Calculated properties

At the Boltzmann equation in r2SCAN level, ZrHf<sub>2</sub>N<sub>4</sub> (Cmcm) shows a ratio of the best direction's lattice thermal conductivity to the worst's at 300 K by the Boltzmann equation in r2SCAN of 2.39, a lattice thermal conductivity in its worst direction at 300 K by the Boltzmann equation in r2SCAN of 8.22 W/(m K), a mean width of the phonons, as a share of their frequency, in r2SCAN at 300 K of 1.7 % and a mean lattice thermal conductivity at 300 K by the Boltzmann equation in r2SCAN of 12.49 W/(m K).
At the r2SCAN meta-GGA level, ZrBiO<sub>4</sub> (P-1) shows a lattice thermal conductivity along a at 300 K by the Boltzmann equation in r2SCAN of 2.50 W/(m K), a lattice thermal conductivity along b at 300 K by the Boltzmann equation in r2SCAN of 2.34 W/(m K), a lattice thermal conductivity along c at 300 K by the Boltzmann equation in r2SCAN of 2.19 W/(m K), a free path beyond which half of the heat is carried at 300 K by the Boltzmann equation in r2SCAN of 20.7 nm, a mean lattice thermal conductivity with one isotope of each element at 300 K by the Boltzmann equation in r2SCAN of 2.35 W/(m K) and a share of the heat-carrying phonons' scattering that is by four-phonon collisions at 300 K by the Boltzmann equation in r2SCAN of 7.5 %.
According to Boltzmann equation in r2SCAN, with Cu's mass set to 32, sulvanite-type copper tantalum sulfide (temperature: 300, mass of: Cu, mass: 32.0) has a share of the lattice thermal conductivity that is tunnelling between modes at 300 K by the Boltzmann equation in r2SCAN, with one element's mass changed of 2.22 %, a share of the heat-carrying phonons' scattering that is by four-phonon collisions at 300 K by the Boltzmann equation in r2SCAN, with one element's mass changed of 10.3 %, a free path beyond which half of the heat is carried at 300 K by the Boltzmann equation in r2SCAN, with one element's mass changed of 41.9 nm, a lattice thermal conductivity along a at 300 K by the Boltzmann equation in r2SCAN, with one element's mass changed of 6.10 W/(m K), a lattice thermal conductivity along b at 300 K by the Boltzmann equation in r2SCAN, with one element's mass changed of 6.10 W/(m K) and a lattice thermal conductivity along c at 300 K by the Boltzmann equation in r2SCAN, with one element's mass changed of 6.10 W/(m K).
At the r2SCAN meta-GGA level, Al<sub>4</sub>Ga<sub>4</sub>Mn<sub>4</sub>Zr (I4/mmm) shows a density of 5.95 g/cm³, an energy above competing phases of 60 meV/atom, a cohesive energy of 3.72 eV/atom and a states at Fermi level of 0.56 per eV per atom.
At the r2SCAN meta-GGA level, a (011) slab of ZnPdSc (Cmcm) shows a work function of 3.62 eV.
According to phonons at Γ and the response to a field (r2SCAN+rVV10), CaSc2Te4 (C2/m) (temperature: 300, bands: hse06, carriers: holes, doping: 19) has a static permittivity, as AMSET was given it of 16.4 and a polar phonon's effective energy of 29 meV.
At the r2SCAN meta-GGA level, Cu<sub>2</sub>GeTe<sub>2</sub>Se (Cc) shows a volume of 25.0 Å³ per atom.
According to r2SCAN meta-GGA, a (100) slab of Ta<sub>2</sub>NiMg<sub>2</sub>O<sub>8</sub> (C2/c) has a surface energy of 1.12 J/m².
According to r2SCAN meta-GGA, a (110) slab of Nb<sub>2</sub>Ta<sub>3</sub> (I4/mmm) has a work function of 4.71 eV.
At the r2SCAN meta-GGA level, potassium metaborate (R-3c) shows an electronic permittivity by r2SCAN of 2.36.
At the strained cells' levels (r2SCAN, without spin-orbit coupling) level, GaCsS<sub>2</sub>-mC16 (C2/c) shows an electrons' deformation potential of 1.0 eV.
According to derived from AMSET without the carriers' screening of phonons (r2SCAN's bands fitted to HSE06's, with spin-orbit coupling), and from the phonons' Boltzmann equation (r2SCAN+rVV10), ZnCd<sub>2</sub>S<sub>3</sub> (Cc) has a peak figure of merit with holes at 600 K for the lattice scaled from 300 K of 0.232.
According to HSE06 hybrid DFT, InGeTe<sub>3</sub> (P-31m) has a computed least direct gap of 1.30 eV and a computed band gap with spin-orbit coupling of 0.78 eV.
At the r2SCAN+DMFT at 600 K level, Co<sub>2</sub>BiO<sub>6</sub> (P-31m) (remark: with mostly assumed scattering) shows a paramagnet's electronic thermal conductivity at 600 K by DMFT of 8.0 W/(m K).
According to HSE06 hybrid DFT, huntite-type neodymium gallium borate has a density of 4.99 g/cm³ and an energy above competing phases of 17 meV/atom.
At the r2SCAN+rVV10 level, tribarium silicate (I4/mcm) shows a volume of 16.4 Å³ per atom. In the lab, it shows a volume of 16.62 Å³/atom (diffraction).
According to r2SCAN meta-GGA, GeSeS (P2<sub>1</sub>/c) has an energy of formation of -0.35 eV per atom.
According to r2SCAN+rVV10, BaYAgTe3 (Cmcm) has a volume of 32.0 Å³ per atom. As measured, it has a volume of 31.42 Å³/atom (diffraction).
At the r2SCAN, of the electrons alone, at long wavelengths level, NbO(AsO4) (Cc) shows a birefringence of 0.127 and a refractive index of 1.963.
At the r2SCAN meta-GGA level, CoZr<sub>2</sub>Si<sub>2</sub> (C2/m) shows an energy of formation of -0.90 eV per atom.
According to r2SCAN meta-GGA, the (10-1) surface of Ca2ScTaO6 (P21/c) has a surface energy of 1.37 J/m².
At the DFT (PBEsol) level, a (10-17) slab of ZrHfN<sub>2</sub> (R-3m) shows a work function of 2.81 eV.
According to r2SCAN meta-GGA, Be<sub>3</sub>ZnTe<sub>4</sub> (P-43m) has a lattice thermal conductivity along a at 300 K by the Boltzmann equation in r2SCAN of 24.18 W/(m K), a lattice thermal conductivity along b at 300 K by the Boltzmann equation in r2SCAN of 24.18 W/(m K), a lattice thermal conductivity along c at 300 K by the Boltzmann equation in r2SCAN of 24.18 W/(m K), a free path beyond which half of the heat is carried at 300 K by the Boltzmann equation in r2SCAN of 140.9 nm, a mean lattice thermal conductivity with one isotope of each element at 300 K by the Boltzmann equation in r2SCAN of 27.29 W/(m K) and a share of the heat-carrying phonons' scattering that is by four-phonon collisions at 300 K by the Boltzmann equation in r2SCAN of 8.3 %.
At the r2SCAN+rVV10 level, Ba3Al2Sn2 (Immm) shows an energy of formation of -0.65 eV per atom.